Calculated properties

formula & symmetry & system & method & remark & result & lab value \\
\hline
Cd4S5Te2Zn3 & R3m & +1% (0001) biaxial strain, out-of-plane dimension fixed & PET-OMat-S+D3(BJ) (machine-learned potential) & without LO-TO splitting & top optical phonon 315 cm-1 & - \\
Cd2MgSSe3Zn & Pm & - & DFT-PBEsol & without LO-TO splitting & top optical phonon 307 cm-1 & - \\
dilithium disulfide & P-1 & - & hybrid DFT (HSE06) & - & computed smallest direct gap 3.144 eV & - \\
CrTi5 & P4/mmm & - & mBEEF & - & density of states within about 0.2 eV of the Fermi level 1.679 states/eV per atom & - \\
Ge3Pb2C3 & Fmm2 & - & DFT (LDA) & - & lowest optical phonon at the zone centre (negative if imaginary) 88.01 cm⁻¹ & - \\
BiLuO4 & C2/c & - & hybrid DFT (HSE06) & - & volume 12.7 Å³/atom & - \\
CoCu2In & P4/mmm & - & DFT-PBEsol & without LO-TO splitting & top optical phonon 249 cm-1 & - \\
GaInN7Sc5 & R3m & - & DFT (r2SCAN) & - & mean electron mass 0.47 m_e & - \\
Hf2Mo & I4/mmm & on the lattice of Ti2Mo & hybrid DFT (HSE06) & - & density of states within about 0.2 eV of the Fermi level 1.008 states/eV per atom; mean Fermi velocity 4.264 10⁵ m/s & - \\
CaF2-type nickel disilicide & - & +2% (001) biaxial strain & DFT (r2SCAN) & - & phonon-limited resistivity at 300 K 11.5 μΩ cm & unstrained NiSi2 (Fm-3m): resistivity = 50 μΩ cm (approximate) \\
Al2B3N5 & R3m & -1.5% (0001) biaxial strain & DFT-PBEsol & - & computed smallest direct gap 3.325 eV & - \\
MoNb2W & Fm-3m & - & DFT (LDA) & - & density of states within about 0.2 eV of the Fermi level 0.592 states/eV per atom; mean Fermi velocity 8.109 10⁵ m/s & - \\
LuNaPo2 & R-3m & +1.6% axial strain in the [11-20] direction & hybrid DFT (HSE06) & - & computed band gap 1.69 eV & - \\
Al2RuW & Amm2 & - & DFT (r2SCAN) & - & density 9.709 g/cm³; mean distance to the nearest neighbour 2.685 Å; lattice constant a 4.430 Å; lattice constant b 5.646 Å; lattice constant c 9.268 Å; mean distance from the Al site to its 12 nearest neighbours 2.737 Å & - \\
LiNiPbSc & F-43m & - & DFT (r2SCAN) & - & energy of formation -0.46 eV/atom & - \\
AsP3Sr6 & Cm & - & PBEsol+D3 & - & hole mass (harmonic mean over directions) 0.329 m_e & - \\
BaN2Ti & P4/nmm & - & r2SCAN+rVV10 & - & volume 15.8 Å³/atom & - \\
Li & Im-3m & - & DFT (r2SCAN) & - & volume 21.0 Å³/atom & volume = 21.61 Å³/atom (293 K, diffraction) \\
HgMgS2 & R3m & - & DFT-PBEsol & - & lowest optical phonon at the zone centre (negative if imaginary) 43.02 cm⁻¹ & - \\
MnCr2Se4 & P-1 & -1% biaxial strain in the (001) plane & hybrid DFT (HSE06) & - & largest spin moment on one atom 4.344 μB & - \\
Ta2NbRu & Fm-3m & - & SevenNet-0 (machine-learned potential) & - & volume 16.9 Å³/atom & - \\
PdSrZn & P-6m2 & - & vdW-DF & - & density of states within about 0.2 eV of the Fermi level 0.425 states/eV per atom; mean Fermi velocity 6.972 10⁵ m/s & - \\
Cu2O & Pn-3m & -1.5% uniaxial strain along [110] & DFT (r2SCAN) & - & lowest optical phonon at the zone centre (negative if imaginary) 70.20 cm⁻¹ & - \\
Al2CsRbS4 & C2 & -1% axial strain in the [010] direction & DFT (r2SCAN) & - & energy relative to the unstrained cell 0.195 meV/atom; uniaxial stress, positive in tension -0.205 GPa & - \\